Calculated properties

ordered Ga₀.₅Al₁.₅O₃ (R3̄) by MACE-MPA-0+D3(BJ) (machine-learned potential) → mean atomic volume 8.9 Å^3/atom
NiAs-type TiAs (P6₃/mmc) by optB86b-vdW → mean atomic volume 17.5 Å^3/atom
α-cristobalite SiO2 (P41212), +0.75% biaxial strain in the (001) plane by PBEsol → mean atomic volume 15.2 Å^3/atom [measured: unstrained SiO2 (P41212): volume 14.40 Å³/atom (338 K, diffraction)]
WS₃ (P6/mmm) by PET-OMAD-S (machine-learned potential) → mean atomic volume 27.0 Å^3/atom